Compound & Symmetry & Theory & Average volume per atom [Å³/atom] & expt. \\
\hline
V7Sn & Im-3m & r2SCAN & 14.4 & - \\
ferroferric oxide & Imma, No. 74 & r²SCAN+U & 10.7 & Fe3O4 (Fd-3m): volume = 10.49 Å³/atom (diffraction) \\
ScAlTiO$_{5}$ & P$\bar{1}$, No. 2 & r2SCAN & 10.3 & - \\
ordered Ge$_{0.25}$Si$_{0.75}$ & C222$_{1}$, No. 20 & r2SCAN & 20.8 & - \\